- tetragonal YNbO4 in I41/a: SevenNet-0 (machine-learned potential) volume 12.8 Å³/atom; vs measured: YNbO4 (C2/c): volume 12.22 Å³/atom (diffraction)
- Ge1 Sb2 Se5 Sn1 in R3m: rVV10 energy of formation -0.28 eV/atom
- Ca4 F4 O1 S1 in C2/m: SevenNet-0 (machine-learned potential) volume 16.0 Å³/atom
- Pb2CdSnS4 in Pmm2: BEEF-vdW volume 25.7 Å³/atom
- Mg2LiNi in P4/mmm: HISS density of states within about 0.2 eV of the Fermi level 0.416 states/eV per atom
- Hg1 Te4 Zn3 in Amm2: DFT-HSE06 calculated smallest direct gap 1.356 eV
- Ga3 In1 P2 Sb2 in P-4m2: HSE12 calculated band gap 0.92 eV
- Cs3RbSe2 in P-4m2: DFT (LDA) hole mass (harmonic mean over directions) 1.945 m_e, shear modulus (Hill average) 4.30 GPa, Young's modulus (Hill average) 11.93 GPa, elastic constant C11 23.90 GPa, elastic constant C12 16.63 GPa